Calculated properties

According to PET-MAD-S 1.6 (machine-learned potential), cubic ZnIn2S4 (space group Fd-3m) has an average lattice thermal conductivity at 300 K of 6.323 W m⁻¹ K⁻¹ and a directionally averaged lattice thermal conductivity at 300 K without isotope scattering of 6.348 W m⁻¹ K⁻¹.

According to revPBE+D3(BJ), wurtzite boron nitride has a computed bandgap of 5.31 eV. In experiments on BN (phase not stated), the band gap is 6.4 eV (300 K, indirect).

At the PBEsol on HSE06 bands + spin-orbit coupling level, B3 zinc(II) oxide (at 3 GPa) shows an isotropic average of the electron mobility at T = 300 K of 284.7 cm²/Vs. As measured, ZnO (adamantine, P63mc) at ambient pressure has an electron mobility of 200 cm²/(V s) (300 K, Hall mobility).

According to GW (G0W0 from PBE), ScGaAl2N4 (space group P-42m) (+3.6% biaxial strain in the (001) plane) has a computed bandgap of 3.95 eV.

According to GW (G0W0 from PBE), magnesia (space group Fm-3m) (at 1.5 GPa) has a computed bandgap of 7.27 eV. As measured, MgO (rock salt, Fm-3m) at ambient pressure has a band gap of 7.83 eV.

According to DFT-LDA, alpha-magnesium bismuthide (space group P-3m1) has a C44 of 16.09 GPa, a Poisson's ratio from the Hill-averaged bulk and shear moduli of 0.335, a v_L (polycrystal) of 3.280 km s⁻¹, a polycrystalline transverse sound velocity of 1.634 km s⁻¹ and a Θ_D (elastic) of 181.6 K. When Mg3Bi2 (P-3m1) is measured, the longitudinal speed of sound is 3.12 km/s (polycrystal, resonant ultrasound spectroscopy), the transverse speed of sound is 1.522 km/s (polycrystal, resonant ultrasound spectroscopy) and the Debye temperature is 175 K (single crystal, calorimetric, T^3 term of low-temperature heat capacity).

At the DFT-LDA level, GaBP2 (space group P-4m2) shows a C44 of 100.4 GPa, a Poisson's ratio from the Hill-averaged bulk and shear moduli of 0.225, a H_V (empirical estimate) of 12.63 GPa, a v_L (polycrystal) of 7.828 km s⁻¹, a polycrystalline transverse sound velocity of 4.662 km s⁻¹ and a Θ_D (elastic) of 617.9 K.

At the MS2 level, α-hafnium shows an electronic density of states near the Fermi level (within about 0.2 eV) of 0.732 states/eV per atom and a mean Fermi speed of 3.907 10⁵ m/s.

According to GGA-PBEsol, antifluorite lithium telluride (at 4.5 GPa) has an atomic volume of 19.6 Å^3/atom. Measurements on Li2Te (Fm-3m) at ambient pressure find a volume of 22.93 Å³/atom (diffraction).

According to GGA-PBEsol, YRu2Si2 (space group I4/mmm) has a phonon-limited in-plane resistivity ρ_ab at 300 K of 18.98 uOhm cm, a ρ_c (phonon-limited, 300 K) of 10.82 uOhm cm, a total EPC strength λ of 0.288 and an electron MFP at 300 K of 8.675 nm.

According to DFT-LDA, Ru4YLaSi4 (space group Cmmm) has an electronic density of states near the Fermi level (within about 0.4 eV) of 0.493 states/eV per atom and a highest phonon frequency at q = 0 for the cell used in the calculation of 406.7 cm⁻¹.

According to GGA-PBEsol, TaRuCN (space group P3m1) has a direction-averaged ρλ of 9.353 10⁻¹⁶ Ω m², a basal-plane ρλ of 7.833 10⁻¹⁶ Ω m², a (ρλ)_c of 15.28 10⁻¹⁶ Ω m², a Poisson's ratio from the Hill-averaged bulk and shear moduli of 0.312, a v_L (polycrystal) of 5.848 km s⁻¹ and a polycrystalline transverse sound velocity of 3.054 km s⁻¹.

At the GGA-PBEsol level, AlMgSi (space group P4/nmm) (remark: without LO-TO splitting) shows a highest Γ-point phonon frequency of 362 cm⁻¹.

According to GGA-PBE, ordered Mg0.5Zn0.5O (space group P-4m2) has an electron effective mass m* of 0.24 mₑ.

According to GGA-PBEsol, 6H-SiC (space group P63mc) has a length of lattice vector a of 3.078 Å, a c-axis lattice parameter of 15.10 Å, a D_calc of 3.223 g cm⁻³, a mean nearest-neighbor separation of 1.885 Å, a shortest C nearest-neighbour distance of 1.884 Å and a maximum distance from C to its first-shell neighbors of 1.893 Å. Measurements on it find a = 3.081, c = 15.17 Å (6H, 300 K) and a density of 3.21 g/cm³ (6H).

According to PBE+D3(BJ), ordered Na0.75Li0.25Br (space group Pm-3m) has a computed bandgap of 4.47 eV.